face-centered cubic Ru
functional: r2SCAN
volume: 13.6 Å³ per atom
experimental value: Ru (P63/mmc): volume 13.55 Å³/atom (diffraction)